Simulation summary

compound & space group & system & theory & cell volume per atom [Å^3/atom] & experimental value \\
\hline
SrFe2ZrO6 & Imm2 & -0.5% biaxial strain in the (001) plane & rigid-ion Morse (force field) & 11 & - \\
Al4SbAs3 & P-43m & +3% uniaxial strain along [001] & PBEsol+D3(BJ) & 24 & - \\
ZrTi3O8 & C222 & +1% uniaxial strain along [001] & rigid-ion Morse (force field) & 12 & - \\
ZrSnPb$_2$O$_6$ & P4/mmm, No. 123 & 9 GPa & DFT-PBEsol & 13 & - \\
Mg2CdZn3O6 & Cm & -1.5% uniaxial strain along [001] & vdW-DF-cx & 13 & - \\
SnTi$_2$O$_6$ & C2, No. 5 & - & DFT-r2SCAN & 18 & - \\
ordered Hf$_{0.5}$Zr$_{0.25}$Ti$_{0.25}$O$_2$ & R3m, No. 160 & 8 GPa & PET-OMAD-S (machine-learned potential) & 10 & - \\
zincblende aluminium arsenide & F$\bar{4}$3m, No. 216 & (001) in-plane biaxial strain of -4.5% & DFT-PBE & 22 & unstrained AlAs (F-43m): volume = 22.67 Å³/atom (diffraction) \\
ordered PdNiGe$_{0.5}$Si$_{1.5}$ & Pm, No. 6 & uniaxially strained by -0.75% along [001] & DFT-PBE & 14 & - \\
CPb9 & I-4 & - & DFT-PBEsol & 30 & - \\
TaScBa$_2$O$_6$ & P4/mmm, No. 123 & - & MACE-MPA-0 (machine-learned potential) & 14 & - \\
Si4C3Ge & P63mc & - & rev-vdW-DF2 & 13 & - \\
TaLiS$_3$ & R3c, No. 161 & - & DFT-PBE & 19 & - \\
ordered AlP$_{0.75}$As$_{0.25}$ & P$\bar{4}$m2, No. 115 & (001) in-plane biaxial strain of +1.5% & DFT-PBE & 22 & - \\
brunogeierite (GeFe$_2$O$_4$) & - & (111) in-plane biaxial strain of +1.5% & DFT-PBEsol & 10 & unstrained GeFe2O4 (Fd-3m): volume = 10.63 Å³/atom (diffraction) \\
NiCu & P4/nmm & - & EAM (force field) & 11 & - \\